Computed values

| formula | space group | system | experiment | functional | result |
|---|---|---|---|---|---|
| aluminum nitride (AlN) | #216 | +4.5% shear strain between [110] and [001] | AlN (F-43m): smallest direct gap 5.93 eV (film, spectroscopic ellipsometry) | DD-RSH-CAM | theoretical direct gap E_g,dir 6.075 eV |
| Al2 B2 P3 Sb1 | #156 | on the lattice of Al2B2P3As | - | r2SCAN | ⟨d_NN⟩ 2.112 angstrom; avg. NN distance at the Sb site (4 neighbors) 2.501 angstrom |